First-principles data

With HSE06@PBE, we obtain for Mg3CdN2I2 [Cmm2] a calculated band gap of 1.66 eV.
With LDA, we obtain for the (0001) surface of Ag-In compound Ag2In3 [P-3m1] (11.7 Å film) a calculated band gap of 0.00 eV.
Calculations on the (010) surface of BeCd4Se2Te3 [Cm] (4.3 Å film) with HSE06@PBE yield a calculated band gap of 2.86 eV.
With PBE, we obtain for SrZn2N2 (strontium zinc nitride) [P-3m1] a calculated band gap of 0.48 eV. Experiment gives it a band gap of 1.6 eV (powder).
Calculations on Al6As5P [Cm] with PBE yield a calculated band gap of 1.49 eV.
With PBEsol, we obtain for the (100) surface of Ni-Sn compound Ni3Sn [Pmmn] (4.2 Å film) a calculated band gap of 0.00 eV. When bulk Ni3Sn (P63/mmc) is measured, the band gap is 0 eV (a metal, no gap).
With PBE+D3(BJ), we obtain for the (110) surface of chalcopyrite ZnGeP2 [I-42d] (7.8 Å film) a calculated band gap of 0.72 eV. Experimentally, bulk ZnGeP2 (chalcopyrite, I-42d) has a band gap of 2.2 eV (0 K, direct).
With PBE, we obtain for the (100) surface of Ag2CuSn [P21/m] (14.6 Å film) a calculated band gap of 0.00 eV.
With GW (G₀W₀@PBEsol), we obtain for Na4Au2SbAs [Amm2] a calculated band gap of 0.54 eV.
Calculations on VSn2S6 (vanadium tin sulfide) [C2/m] with PBE+D3(BJ) yield a calculated band gap of 0.00 eV.
Calculations on CuAlF4 (copper aluminum fluoride) [Cmmm] with HSE03 yield a calculated band gap of 2.78 eV.
With HSE06, we obtain for SnO2 (tin oxide) [P6222] a calculated band gap of 3.67 eV. In experiments on SnO2 (tetragonal, P42/mnm), the band gap is 3.6 eV.